Calculated properties

TaFeCSe2 (P3m1) by r²SCAN+D3(BJ) => volume 15.5 Å³ per atom
LaYRuPd (F-43m) by PET-OMat-S (machine-learned potential) => volume 22.2 Å³ per atom
Pb5C2Ge3 (R3m), pressure: 4 GPa by LDA => volume 22.9 Å³ per atom
Au2B (Pnnm) by r²SCAN+SOC => volume 15.4 Å³ per atom
CoNiAl4 (P4/mmm) by MS-PBEl => volume 15.0 Å³ per atom
Al3AsSb2 (P3m1), pressure: 2 GPa by TPSS => volume 26.7 Å³ per atom
Ga2InN2As (P3m1), (10-10)-plane biaxial strain: +3.6% by SevenNet-l3i5 (machine-learned potential) => volume 17.3 Å³ per atom
L10 CuAu, +2% uniaxial deformation along [100] by EAM (force field) => volume 14.2 Å³ per atom; vs experiment: unstrained CuAu (P4/mmm): volume 14.39 Å³/atom (diffraction)
K4GaBr5 (I4) by r²SCAN0 => volume 35.2 Å³ per atom
SnMoO4 (P213), (001)-plane biaxial strain: -1.5% by r²SCAN+SOC => volume 16.0 Å³ per atom
In4SbPBi2 (I-4), +3% biaxial strain in the (001) plane by r²SCAN+rVV10 => volume 34.3 Å³ per atom
CuPdPtFe (F222) by optPBE-vdW => volume 14.1 Å³ per atom
Zn4HgSe4Te (Imm2) by LDA => volume 24.1 Å³ per atom
Zn2Cd4SeS3Te2 (C2) by Stillinger-Weber (force field) => volume 26.2 Å³ per atom
InCsS2 (R-3m) by vdW-DF2 => volume 30.3 Å³ per atom
bismuth triselenide (P-3m1) by r²SCAN+D4 => volume 29.7 Å³ per atom; vs experiment: Bi2Se3 (R-3m): volume 28.38 Å³/atom (diffraction)